Computed values

Ta3PdAu2 (P4/mmm, no. 123) | MACE-MPA-0 (machine-learned potential) | average volume per atom 17.1 Å^3/atom
In2Al2BP5 (Cm, no. 8), -2.4% biaxial strain in the (010) plane | PET-MAD-S 1.6 (machine-learned potential) | average volume per atom 19.7 Å^3/atom
KYIn2Cl6 (R3, no. 146) | PBEsol | average volume per atom 32.0 Å^3/atom
Sr3NiPtO6 (R-3c, no. 167) | PET-OMat-S (machine-learned potential) | average volume per atom 13.9 Å^3/atom
CoCu3Al6 (P3m1) | r2SCAN | average volume per atom 14.2 Å^3/atom
MgCd3Se4 (C2/m), +2% uniaxial strain along [100] | HSE06 | average volume per atom 22.6 Å^3/atom
Cs2NiTeO6 (P-3m1, no. 164), at 12 GPa | HSE06 | average volume per atom 14.8 Å^3/atom
inverse perovskite Sc3InN, at 3 GPa | PBEsol | average volume per atom 16.8 Å^3/atom [observed: Sc3InN (Pm-3m) at ambient pressure: volume = 17.60 Å³/atom (diffraction)]